{"compound": "RbAu3Si", "space_group": "R3m", "method": "HISS", "theoretical band gap [eV]": 0.27}
{"compound": "tetragonal CdLiCsSe₂", "space_group": "I-4m2, #119", "method": "DSH", "theoretical band gap [eV]": 3.27}
{"compound": "trigonal PbSn₅Te₆", "space_group": "P-31m, #162", "method": "HSE03", "theoretical band gap [eV]": 0.00}
{"compound": "AgAlSe2", "space_group": "P3m1", "system": "+1.5% uniaxial strain along [1-100]", "method": "PBE0", "theoretical band gap [eV]": 2.56, "experiment": "unstrained AgAlSe2 (I-42d): band gap 2.55 eV"}